First-principles data

PBE+D3(BJ) predicts that a sheet of VAsBr (P3m1) (3 layers) has a cleavage energy Ecl of 0.70 J/m2.
PBE predicts that a (100)-oriented surface of ordered ZnS₀.₄Se₀.₄Te₀.₂ (I4̄m2, no. 119) (4.0-Å-thick slab) has an avg. NN distance rNN of 2.357 Å, a film thickness measured between the outermost atomic centers of 3.419 Å and a shortest nearest-neighbor distance of 2.262 Å.
optB86b-vdW predicts that a sheet of 1T-TiSe2 (P-3m1) (2 layers) has a mean density of states in a window of roughly ±0.2 eV centred on EF of 0.287 states/eV per atom.
PBE predicts that MgO₂ (Pa3̄, no. 205) has a lattice parameter along the a axis of 4.889 Å. When MgO2 (Pa-3) is measured, a = 4.839 Å (nanostructure, powder XRD matched to a JCPDF card).
PBE predicts that ordered Cd₀.₂₅Hg₀.₇₅Te (P4̄3m, no. 215) has a largest normal-mode wavenumber at the simulation cell's Brillouin-zone center of 134.2 cm-1 and an enthalpy of mixing ΔH_mix from the F4̄3m end members HgTe and CdTe of 1.941 meV/atom.
SevenNet-l3i5 (machine-learned potential) gives a (010)-oriented surface of ordered BaSi₁.₅Ge₀.₅ (Imm2, no. 44) (4.7-Å-thick slab) a surface energy γ of 0.43 J/m2.
PBEsol predicts that a (010)-oriented surface of ordered Ga₀.₈Al₀.₂As₀.₈Sb₀.₂ (Cm, no. 8) (4.1-Å-thick slab) has an IP of 5.22 eV.
rSCAN gives a 2D sheet of Cu₂WS₂Se₂ (P2, no. 3) (2-layer) a conduction band minimum below the vacuum level of 4.27 eV.
PBE predicts that HfZrTi6O16 (P1) (remark: doubtful) has a directional harmonic mean hole mass ⟨1/mh*⟩⁻¹ of 3.028 m_e.
PBE gives NbReSi (P6̄2m, no. 189) a calculated VBM–CBM gap of 0.00 eV. As measured, NbReSi (FeTiSi type (oI36), Ima2) has a band gap of 0 eV (a metal, no gap).
PW91 predicts that the (010) surface of RhIrO4 (Cmmm) (6.4 Å film) has a work function of 6.32 eV.
PBE gives a neutral Cd vacancy (site 2 of 2) in CdHgZnS3 (P3m1) (36-atom cell) (remark: doubtful: the moment doesn't fit the electron count, so bands are partly filled on this k-mesh) a calculated maximum bandgap in the neighbourhood of the Fermi energy of 0.413 eV and a calculated occupied-unoccupied gap of 0.000 eV.
r2SCAN predicts that N substituting for O (site 3 of 3) in TlVO3 (Pbcm) (1 in 24) (remark: doubtful: it includes the strain energy of another functional's geometry) has a ΔE_sub of 4.94 eV.
r2SCAN predicts that a neutral Cl vacancy defect in Cu₃TeS₃Cl (R3m, no. 160) (vs. pure elements, 32 atoms/cell) has a defect formation energy of 2.53 eV.
HSE06@PBE predicts that a (100)-oriented surface of KAlF₄ (I4̄m2, no. 119) (7.3-Å-thick slab) has a conduction band minimum below the vacuum level of 2.35 eV.
HSE06@PBE gives HfSn₂GeO₈ (P2/m, no. 10) a calculated VBM–CBM gap of 3.30 eV.
PBE predicts that a (112̄0)-oriented surface of LiPt (P6̄m2, no. 187) (6.9-Å-thick slab) has a work function of 3.65 eV.
PBE0@PBE predicts that Sr₂ZnWO₆ (P2₁/c, no. 14) has a calculated direct gap Eg,dir of 5.852 eV.
r2SCAN gives the (001) surface of rock-salt HfN (Fm-3m) (11.3 Å film) a work function of 2.22 eV. When HfN (Fm-3m) is measured, the work function is 3.7 eV.
r2SCAN predicts that rutile TiO₂ (P4₂/mnm, no. 136) (remark: doubtful: it includes the strain energy of another functional's geometry) has a formation enthalpy of -3.35 eV atom⁻¹. In the lab, it shows a formation enthalpy of -945 kJ/mol (rutile, 298.15 K).
r2SCAN predicts that the (100) surface of SrFe2As2 (I4/mmm) (6.0 Å film) (remark: doubtful: it includes the strain energy of another functional's geometry) has a surface energy γ of 0.69 J/m2.
r2SCAN predicts that Ga replacing Ge (site 1 of 3) in ordered Sn₀.₂₅Ge₀.₇₅C (Pm, no. 6) (sublattice concentration 1/12) has a ΔE_sub of -0.37 eV.
r2SCAN+D3(BJ) gives the (11-20) surface of InAlNSb (P3m1) (9.7 Å film) a work function of 4.47 eV.
HSE06@PBE gives a (010)-oriented surface of monoclinic HfO₂ (10.4-Å-thick slab) a calculated VBM–CBM gap of 3.31 eV. Experiment gives bulk HfO2 (P21/c) a band gap of 5.9 eV.